DFT results

When ZnTe containing 10^17.9 As atoms/cm³, grown at 700 °C and anion richness 0.5 (0 = anion-poor, 1 = anion-rich) is calculated with HSE (33% exact exchange) with PBEsol spin-orbit shift, the acceptor level is 0.0481 eV.
When a (001) slab of L10 AgAu is calculated with DFT-r2SCAN, the surface energy is 1.06 J/m2.
When a (001) slab of Ac2AsRhSi (P4/nmm) is calculated with DFT-r2SCAN, the surface energy is 0.48 J/m2.
We ran DFT-PBE on the (001) surface of ReGa (P4/nmm) and found that its work function is 3.05 eV.
We ran a learned potential, on slabs that it relaxed and DFT didn't on Ca2ErH3 (P3m1) (face: (0 0 1)) and found that its mean surface energy of the equilibrium shape, from slabs that a learned potential relaxed and DFT didn't is 0.63 J/m², its share of the equilibrium shape on its main form of face, from slabs that a learned potential relaxed and DFT didn't is 60 %, its flatness of the equilibrium shape, from slabs that a learned potential relaxed and DFT didn't is 1, its elongation of the equilibrium shape, from slabs that a learned potential relaxed and DFT didn't is 1.02, its sphericity of the equilibrium shape, from slabs that a learned potential relaxed and DFT didn't is 0.89 and its share of the equilibrium shape on {001}, from slabs that a learned potential relaxed and DFT didn't is 21 %.
We ran VASP (PBEsol) on a solid solution of 5 mol% MgTe in ZnTe, P-doped at a level of 10^18 cm⁻³, grown under hydrogen (10^−1 bar, 500 °C, anion share 0) and thermally annealed at 450 °C (remark: an upper limit) and found that its log10 of the compensating charge per cm³ is 12.
We ran r²SCAN+rVV10 on Rb2S (dirubidium sulfide) (Pnma) and found that its density is 3.30 g/cm³, its energy above competing phases is -424 meV/atom and its cohesive energy is 2.81 eV/atom. In experiments on Rb2S (Fm-3m), the density is 2.91 g/cm³ (293 K) and the cohesive energy is 192 kcal/mol (298 K).
When NpSi3 (Pm-3m) is calculated with DFT-r2SCAN, the formation energy is -0.30 eV/atom.
We ran DFT-HSE06 on AlGaS3 (C2/m) and found that its calculated least direct gap is 2.76 eV.
We ran DFT-HSE06 on BBiHg2O4 (Cm) and found that its calculated least direct gap is 2.60 eV.
We ran VASP (PBEsol) on Ga-doped Si with a dopant concentration of 4×10¹⁴/cm³ and +0.45% strain and found that its binding energy is 41.0 meV and its rms radius is 2.61 nm.
We ran r²SCAN+rVV10 on F8O16Sb2Te5 (P-1) and found that its magnetic moment is 0.00 μB/atom.
We ran DFT-r2SCAN on Pb2GaF7 (P-1) and found that its density is 6.94 g/cm³, its energy above competing phases is 7 meV/atom and its cohesive energy is 4.18 eV/atom.
When CsF6InSi (F-43m) is calculated with DFT-HSE06, the calculated least direct gap is 6.15 eV.
When a (001) slab of Br6CaTi (C2) is calculated with r²SCAN+rVV10, the semilocal ionisation energy is 7.26 eV and the semilocal electron affinity is 5.57 eV.
We ran DFT-PBE on the type-A NiSi2/Si interface with Ir first, 1/3 ML Al in plane 0 and a doping concentration of 3 × 10²⁰ cm⁻³ and found that its work of separation is 2.30 J/m².
We ran r²SCAN+rVV10 on Cl2Cs2F2Pd (Cmmm) and found that its calculated band gap is 1.99 eV.
When SiMe3(N(CC(C)(F)F)C(C)C(F)(F)F), 300 °C is calculated with B3LYP-D3(BJ) saddle energies with OrbMol vibrations in transition-state theory, the log10 of the selectivity for oxide is 8.87.
When AlP (1.05 µm, 1e15 cm⁻³ doping) is calculated with VASP (mBJ), the breakdown voltage is 70.8 V, the electrons' ionisation threshold is 3.83 eV and the electrons' drift velocity at breakdown is 0.754 10⁷ cm/s.
When BiCaLi (Pnma) is calculated with DFT-HSE06, the calculated least direct gap is 1.09 eV.
When Cu3MgScSe4 (P-43m) is calculated with DFT-r2SCAN, the density is 4.86 g/cm³, the energy above competing phases is 96 meV/atom and the cohesive energy is 3.92 eV/atom.
When alpha-GeSe (Pnma) is calculated with DFT-HSE06, the calculated least direct gap is 0.98 eV. As measured, GeSe (Pnma) has a smallest direct gap of 1.21 eV (orthorhombic layered, 300 K, photoreflectance).
When TON-type SiO2 at 310 K and 1 bar is calculated with PBE-D3(BJ), the energy above the quartz form is 7.45 kJ/mol per T.
When the (11-26) surface of Ba3Y4O9 (R3) is calculated with DFT-r2SCAN, the surface energy is 1.09 J/m2.
We ran DFT-r2SCAN on the point defect H(i) in BPd9 (R-3) and found that its binding energy of one added H atom is 0.30 eV, its volume that one added H atom takes up is 3.5 Å³ and its change of the cell's net moment with one H atom added is -0.94 μB.
We ran HSE06 defect energies in mass-action equilibrium on magnesium-doped CuScO2 with a dopant concentration of 10^19.82 cm⁻³, grown at 900 °C with anion and copper shares of 0.7 and 1 respectively and found that its supersaturation is 0.00839 eV.
We ran DFT-r2SCAN on Au4Ge4La3 (P-4m2) and found that its formation energy is -0.82 eV/atom.
We ran DFT-PBE on a (001) slab of Ba2Ir3PtSn4 (P4/nmm) and found that its surface energy is 0.79 J/m2.
We ran VASP (HSE06 on PBE+U geometries) on GaN:Zn and found that its barrier to hole capture is 0.101 eV and its log10 of the hole capture coefficient is -5.42 cm³/s.
We ran DFT-r2SCAN on tetragonal caesium perrhenate (I41/a) and found that its calculated least direct gap is 4.88 eV.
We ran HSE06, with the vacuum from r²SCAN+rVV10 on a (100) slab of ThOSe (thorium oxide selenide) (P4/nmm) and found that its ionisation energy by HSE06 is 4.58 eV and its electron affinity by HSE06 is 3.01 eV.
We ran r²SCAN+rVV10 on Ag3AsS3 (silver orthothioarsenite) (R3c) and found that its density is 5.62 g/cm³, its energy above competing phases is -3 meV/atom and its cohesive energy is 3.27 eV/atom. Experimentally, it has a density of 5.57 g/cm³ (proustite, 298 K).